First-principles data

Q: What does HSE06 give for the (110) face of chalcopyrite AgInSe₂ (t_film = 10.7 Å)?
A: The calculated Eg^dir is 1.877 eV.
Measurements on bulk AgInSe2 (chalcopyrite, I-42d) find a band gap of 1.25 eV.

Q: What does MS-B86bl give for the (110) face of Ti₂FeIn in P4/mmm, tetragonal (t_film = 8.2 Å)?
A: The workfunction is 4.28 eV.

Task: estimate the EV93 result for W₂V₂S₅Te₃ in Pm, monoclinic.
Answer: mean density of states in a window of roughly ±0.4 eV centred on EF 0.532 states/eV per atom

Q: What does WC give for La₂Pd₄InAl in P3̄m1, trigonal (remark: doubtful: it includes the strain energy of another functional's geometry)?
A: The formation enthalpy is -0.78 eV atom⁻¹.

Task: estimate the r2SCAN result for a neutral Au-on-Ni antisite defect (5-fold site) in Ca₂AuNi₃Ge₄ in P4̄m2, tetragonal (cell size N_atoms = 30).
Answer: average outward breathing displacement of the defect's nearest neighbours 0.175 Å and displacement d_max of the most displaced host atom 0.343 Å

Task: estimate the HSE06 result for the (100) face of YPd₂Au₈ in C2/m, monoclinic (t_film = 14.4 Å).
Answer: workfunction 4.69 eV

Task: estimate the HSE06 result for corundum-type V₂O₃ (remark: doubtful).
Answer: calculated band gap 0.71 eV
In the lab, V2O3 (C2/c) shows a band gap of 0.6 eV (at an unstated temperature).

Q: What does evGW0@PBEsol give for MgZnS₂ in P3m1, trigonal?
A: The calculated band gap is 4.11 eV.

Q: What does mBJ give for Ba₄NaAgLi₂Te₄F₄ in I4̄2m, tetragonal?
A: The electron band mass is 0.49 m_e.

Task: estimate the HSE06 result for a (112̄0)-oriented film of LaFe₂Si (approximately 8 Å thick, indexed in the unit cell of the ordered structure).
Answer: mean density of states in a window of roughly ±0.2 eV centred on EF 0.426 states/eV per atom, spin polarization ratio near the Fermi energy -45.09 % and largest local spin magnetic moment μ_spin 2.777 μB

Task: estimate the PBEsol result for Sn substituting for Sb (site 2 of 2) in CsNaMg2Sb2 in P4mm (1 in 8).
Answer: substitution energy E_sub 1.35 eV

Task: estimate the HLE17 result for the (112̄0) face of Al₄N₂PAs in P3m1, trigonal (t_film = 8.8 Å).
Answer: electron affinity (EA) 4.34 eV

Task: estimate the HSE06 result for a neutral Mo-on-Se antisite defect (site 4 of 6) in NbMo₃Se₆Te₂ in P3m1, trigonal (cell size N_atoms = 36) (remark: doubtful: the cells may differ in a second way, such as a distortion that only some of them made, so their differences needn't come from the stated change).
Answer: mean density of states in a window of roughly ±0.4 eV centred on EF 0.110 states/eV per atom

Task: estimate the r²SCAN+rVV10 result for a neutral vacant S site in W₃MoS₂Te₆ in Pmm2, orthorhombic (24-atom simulation cell, with respect to the elemental phases).
Answer: formation enthalpy 3.90 eV

Task: estimate the HISS result for the (10-11) surface of FeNi6 in R-3 (4.1 Å film).
Answer: calculated band gap 0.00 eV

Task: estimate the MACE-MPA-0 (machine-learned potential) result for Co₇Cu in Imm2, orthorhombic (remark: without LO-TO splitting).
Answer: maximum zone-center phonon frequency (no LO-TO splitting) 266 cm^-1